[LDA] BaMn2Sb2 (I4/mmm), +2.4% uniaxial strain along [110] (remark: not the ground state): density of states within about 0.2 eV of the Fermi level = 0.989 states/eV per atom, spin polarisation near the Fermi level = -38.86 %, largest spin moment on one atom = 3.159 μB [observed: BaMn2Sb2 (I4/mmm): ordered moment 3.83 μB (for Mn, at 6 K, by neutron diffraction, on a single crystal)]
[r²SCAN] MnCrP2 (#164), keeping the MnVP2 lattice: density of states within about 0.2 eV of the Fermi level = 0.658 states/eV per atom, mean Fermi velocity = 2.348 10⁵ m/s, spin polarisation near the Fermi level = -21.80 %, largest spin moment on one atom = 2.562 μB